Computed values

formula, space group, case, functional, remark, mean atomic volume [Å³ per atom], measured
ordered Ru2Sb0.5P0.5, P4mm, -, r2SCAN, -, 15.3, -
Zn3Se2Te, P6_3mc, -, PBEsol, -, 24.1, -
ordered Hf0.5Ti0.5VN2, P2/m, +2% equibiaxial strain in (001), GFN1-xTB (tight binding), doubtful: it relaxed to a cell whose proportions differ from the given one's by over 8%, 8.8, -
IrCo2Ag, P3m1, -, PBE, -, 13.7, -
Ti2MoN3, P-3m1, at 20 GPa, PBEsol, -, 8.9, -
Ga2NAs, R3m, +1.5% [1-100] uniaxial strain, PBE, -, 17.5, -
W5MoN6, Imm2, +1.5% equibiaxial strain in (001), PET-OMAD-S (machine-learned potential), -, 10.2, -
2H-SiC, P6_3mc, -1.5% [11-20] uniaxial strain, LDA, -, 10.0, unstrained SiC (P63mc): volume 10.34 Å³/atom (diffraction)